{"formula": "Si", "sg": "Ia-3", "xc": "PET-OMat-S (machine-learned potential)", "volume [Å³/atom]": 18.4, "lab value": "volume 18.26 Å³/atom (diffraction)"}
{"formula": "manganese gallium germanide MnGaGe", "sg": "P4/nmm", "case": "-3.6% biaxial (100) strain at constant perpendicular cell length", "xc": "PBEsol+DMFT", "largest lasting moment of a d shell in the paramagnet [μB]": 1.989, "largest instantaneous moment of a d shell [μB]": 2.623}